DFT results

Q: What does DFT-PBEsol give for iron substituting for chromium (12-fold site) in Cr5P4 (space group No. 87) (1 in 15)?
A: The unit-cell edge length a is 8.688 angstrom, the cell parameter along the c axis is 2.932 angstrom, the mean distance between the dopant and its 12 nearest neighbours is 2.510 angstrom and the lattice volume change on a per-atom basis is -0.200 %.

Q: What does DFT (LDA) give for a neutral scandium vacancy in Mg2ScSbO6 (space group No. 146) (40-atom cell, from the pure elements) (remark: doubtful: it includes the strain energy of another functional's geometry)?
A: The defect formation energy is 14.69 eV.

Q: What does DFT-PBEsol give for the (10-10) surface of Nb3W2Mo4 (space group P-3m1) (7.8 Å film)?
A: The DOS near EF (about ±0.2 eV) is 0.916 states/eV per atom.

Q: What does DFT-r2SCAN give for nitrogen substituting for carbon in Mn2FeGaC (space group No. 10) (1 in 6)?
A: The energy of substitution is -0.86 eV.

Q: What does MACE-MPA-0 (machine-learned potential) give for ZrFeGa (space group No. 189)?
A: The B0 is 122 GPa.

Task: estimate the DSH result for a neutral uranium vacancy in Cs2UO2Cl4 (space group No. 12) (36-atom cell).
Answer: calculated largest Eg near the Fermi energy 3.174 eV and calculated E_gap (HOMO-LUMO) 2.558 eV

Q: What does N12 give for a neutral arsenic vacancy (site 3 of 4) in In7P2As4Sb (space group No. 1) (42-atom cell, from the pure elements) (remark: doubtful: it includes the strain energy of another functional's geometry)?
A: The defect formation energy is 2.57 eV.

Task: estimate the DFT-HSE06 result for Ta2MoFe (space group Fm-3m) (remark: doubtful: it includes the strain energy of another functional's geometry).
Answer: formation energy from the elements 0.05 eV/atom

Q: What does optB88-vdW give for Ti4InGeN2 (space group No. 187)?
A: The DOS near EF (about ±0.4 eV) is 0.568 states/eV per atom.

Q: What does rVV10 give for a sheet of YTeBr (space group Pmmn) (2 layers)?
A: The conduction band minimum below the vacuum level is 4.30 eV.

Task: estimate the DFT-PBEsol result for the Cs2PbF2Cl2 (100) surface (space group No. 139) (12.2 Å film).
Answer: VBM depth below vacuum 4.95 eV

Task: estimate the DFT-PBEsol result for phosphorus substituting for selenium (site 2 of 2) in a sheet of Mo2SSe2Te (1 in 12) (remark: doubtful).
Answer: conduction band minimum below the vacuum level 4.66 eV

Task: estimate the WC result for a neutral arsenic vacancy in ZnMnAsO (space group No. 129) (32-atom cell) (remark: doubtful).
Answer: net spin magnetization integrated over the cell 0.059 Bohr magnetons

Q: What does rev-vdW-DF2 give for a neutral palladium vacancy (site 3 of 3) in Pd3NiSi4 (space group No. 6) (32-atom cell)?
A: The DOS near EF (about ±0.4 eV) is 0.293 states/eV per atom.

Task: estimate the DFT-PBEsol result for SrScCuTe3 (space group No. 63) (remark: doubtful: the gap is so narrow that the bands may be crossed or inverted).
Answer: calculated VBM–CBM gap 0.12 eV

Q: What does DFT-r2SCAN give for the (100) surface of Ni2CuIn (space group I4/mmm) (7.7 Å film)?
A: The DOS near EF (about ±0.2 eV) is 0.579 states/eV per atom.

Q: What does PBEsol+SOC give for the (100) surface of YFeGe (space group I4/mmm) (4.0 Å film)?
A: The work function φ is 3.50 eV.

Q: What does WC give for the Ta3Al2C (001) surface (space group No. 213) (5.3 Å film)?
A: The calculated VBM–CBM gap is 0.00 eV.

Q: What does DFT-HSE06 give for the La2YCu3O6 (110) surface (space group No. 12) (10.8 Å film)?
A: The VBM depth below vacuum is 4.91 eV.

Task: estimate the SG4 result for HfZrTi2Ge2 (space group No. 42).
Answer: DOS near EF (about ±0.4 eV) 0.925 states/eV per atom

Task: estimate the MACE-MPA-0 (machine-learned potential) result for NbCrPt14 (space group No. 2).
Answer: transverse wave speed cT in a polycrystalline solid 1.972 km s⁻¹ and elastic Debye temperature θD 264.5 K

Q: What does DFT-r2SCAN give for gold substituting for cadmium (site 2 of 3) in ScCd3InO6 (space group No. 160) (1 in 12)?
A: The net spin magnetization integrated over the cell is 1 Bohr magnetons and the largest single-site spin moment (m_max) is 0.258 Bohr magnetons.

Task: estimate the vdW-DF-C09 result for neutral antimony on the zinc site in Cs2K2ZnSb2 (space group No. 166) (28-atom cell) (remark: doubtful).
Answer: calculated largest Eg near the Fermi energy 0.380 eV

Task: estimate the DFT-PBEsol result for a neutral titanium vacancy in KTiS2 (space group No. 160) (28-atom cell).
Answer: DOS near EF (about ±0.4 eV) 0.385 states/eV per atom

Q: What does SG4 give for ZrRhZnIn (space group No. 216) (remark: doubtful: it includes the strain energy of another functional's geometry)?
A: The formation energy from the elements is -0.50 eV/atom.

Q: What does r2SCAN+SOC give for the Sc5ZrP6 (010) surface (space group No. 12) (11.1 Å film)?
A: The work function φ is 3.90 eV.

Measurements on TiSi2 (Fddd) find a volume of 14.14 Å³/atom (diffraction).
Task: estimate the DFT-r2SCAN result for C54-TiSi2.
Answer: volume per atom 14.0 Å³ per atom

Q: What does r2SCAN+D3(BJ) give for a 2D sheet of HfZrS3Se (space group No. 12) (5 layers)?
A: The average distance from each atom to its closest neighbor is 2.565 angstrom, the thickness excluding van der Waals radii is 26.94 angstrom and the mean interlayer d-spacing is 5.973 angstrom.

Q: What does r2SCAN+D3(BJ)+SOC give for a 2D sheet of LaH2I (space group No. 164) (2 layers)?
A: The hole effective mass mh* harmonically averaged over directions is 1.403 m_0.

Task: estimate the DFT-r2SCAN result for Ba2Cu3Se2O2 (space group No. 139).
Answer: lowest ω_opt(Γ) (< 0 if imaginary) 49.02 cm⁻¹

Q: What does DFT-PBEsol give for Al3GaN3P (space group No. 6)?
A: The formation energy from the elements is -0.88 eV/atom.

Task: estimate the r2SCAN+SOC result for Pd3S2 (space group No. 155) (remark: doubtful: it includes the strain energy of another functional's geometry).
Answer: formation energy from the elements -0.29 eV/atom